At the DFT-PBE level, Fe2ScS4 (C2/m) shows a calculated density of 3.12 g/cc, an E_compound − E_competing phases of 144 meV per atom, an E_coh per atom of 4.62 eV atom⁻¹ and a density of states at the Fermi level of 0.55 per eV per atom.
At the PBE0 level, Be2NbH9 (P1, no. 1) shows a ΔE_f of -0.06 eV atom⁻¹.
At the DFT (r2SCAN) level, LiBa2CuF6 (Fm-3m) shows a shear modulus of 22 GPa and a Young's modulus (Y) of 59 GPa.
According to DFT (r2SCAN), EuAlSiN3 (P21) has a ΔE_f of -1.46 eV atom⁻¹.
At the r2SCAN+rVV10 level, BiCaK (P-62m, no. 189) shows a ΔE_f of -0.78 eV atom⁻¹.
At the DFT (r2SCAN) level, Ga3Nb2Hf3Si (P63/mcm, no. 193) shows a ΔE_f of -0.58 eV atom⁻¹.
According to r2SCAN+rVV10, Sn2SeS (Pmc21, no. 26) has a magnetic moment per atom of 0.00 μB/atom.
According to the RPA on the volume (on PBEsol's orbitals), Cs2PdCl4 (P4/mmm) has a V_0 (RPA) of 36.17 Å³/atom. In the lab, it shows a volume of 36.76 Å³/atom (diffraction).
At the r2SCAN+U level, RuCo6Li13O20 (P1, no. 1) shows a ΔE_f of -1.71 eV atom⁻¹.
At the DFT (r2SCAN) level, Be3ZnRbF9 (P-6c2, no. 188) shows a magnetic moment per atom of 0.00 μB/atom.
According to r2SCAN+U, MoMn3Ba4O12 (R3m, no. 160) has a calculated direct gap E_g^dir of 1.47 eV.
According to r2SCAN+rVV10, AlPS4 (P42/nmc, no. 137) has a calculated band gap of 2.29 eV.
According to DFT-PBEsol, NbCoBa2O6 (Fm-3m, no. 225) has a calculated density of 7.08 g/cc.
According to hybrid DFT (HSE06), Sr2Bi2O5 (P21/m) has a calculated direct gap E_g^dir of 3.34 eV, a calculated density of 6.47 g/cc and an E_compound − E_competing phases of -29 meV per atom. In experiments on Sr2Bi2O5 (phase not stated), the density is 6.628 g/cm³ (from XRD lattice parameters).
According to PBEsol+DMFT at 600 K, NaMn3Nb4O12 (Im-3) (double counting: following, kelvin: 600) has a spectral weight on magnetic ions normalised to the total at the poorer edge of the DMFT energy gap, assigned 0 if there is no gap or a broad band sets it of 0.0 % and an average long-lived magnetic moment of the Mn atoms from DMFT of 4.8 μ_B.
According to DFT (r2SCAN), Pb2Hf3C2 (R-3m, no. 166) (nonmagnetic calculation) has a K_0 of 85 GPa.
According to DFT (r2SCAN), SrOs2Al2B (P4/mmm) has a K_0 of 131 GPa.
At the a test of r2SCAN+U+rVV10's magnetic order (no splitting calculated) level, WTlOCl4 (C2/m, no. 12) shows a mean altermagnetic spin-splitting energy calculated with the HSE06 hybrid functional of 0.000 eV.
According to DFT (r2SCAN), LiMnO3 (Cc) has a calculated direct gap E_g^dir of 0.37 eV.
At the PBEsol+U+V level, MnLiRbO2 (I-4m2, no. 119) (element: Mn) shows an average U value from linear response theory of 6.23 eV, a metal–ligand Hubbard ⟨V⟩ (LR) of 1.05 eV and a d-projected weight at the valence-band maximum (VBM) within PBEsol+U+V of 30 %.
According to DFT (r2SCAN), Ni3MnCa2 (R-3m, no. 166) has a highest magnetic moment on any atom of 3.66 μ_B, a μ_0M_s of 0.51 T, a magnitude of the spin polarisation P at the Fermi energy of 13 % and a ferromagnetic stabilization energy relative to the lowest competing magnetic order of 74 meV per magnetic atom.
According to r2SCAN+rVV10, PaO2I (P-3m1, no. 164) has a ΔE_f of -3.03 eV atom⁻¹.
At the DFT (r2SCAN) level, RuHfSi (P-62m, no. 189) shows a ΔE_f of -0.98 eV atom⁻¹.
At the DFT-PBE level, 211 MAX phase AlNb2C shows a calculated density of 6.36 g/cc, an E_compound − E_competing phases of -21 meV per atom, an E_coh per atom of 6.86 eV atom⁻¹ and a density of states at the Fermi level of 0.43 per eV per atom. As measured, it has a density of 6.34 g/cm³ (polycrystal).
At the DFT (r2SCAN) level, LiNbO3-type LiOsO3 (R3c) shows a highest magnetic moment on any atom of 1.03 μ_B, a μ_0M_s of 0.00 T and a ferromagnetic stabilization energy relative to the lowest competing magnetic order of -229 meV per magnetic atom.
At the DFT (r2SCAN) level, Cd2Pt3O8 (C2/m) shows a calculated density of 10.23 g/cc and an E_coh per atom of 4.01 eV atom⁻¹.
According to r2SCAN+D4, Hg3AsSe4I (P63mc, no. 186) has a cell volume per atom of 31.9 Å³/atom.
At the r2SCAN+rVV10 level, MoFeBr6 (Cc, no. 9) shows a calculated density of 4.73 g/cc, an E_compound − E_competing phases of -11 meV per atom and an E_coh per atom of 3.21 eV atom⁻¹.
According to DFT (r2SCAN), Ga2Au5Nb (Pbam, no. 55) has a K_0 of 107 GPa.
According to DFT (r2SCAN), Co2Np (R3m, no. 160) has a calculated density of 13.21 g/cc, an E_compound − E_competing phases of 2 meV per atom, an E_coh per atom of 4.66 eV atom⁻¹ and a density of states at the Fermi level of 1.23 per eV per atom.
According to DFT-PBE, NiNbSi (Pnma, no. 62) has a calculated density of 7.29 g/cc, an E_compound − E_competing phases of -99 meV per atom, an E_coh per atom of 6.17 eV atom⁻¹ and a density of states at the Fermi level of 0.66 per eV per atom.
At the r2SCAN+U+rVV10 level, VTlI4 (I41/a, no. 88) (remark: the magnetic order is undecided) shows a magnetic moment per atom of 0.00 μB/atom.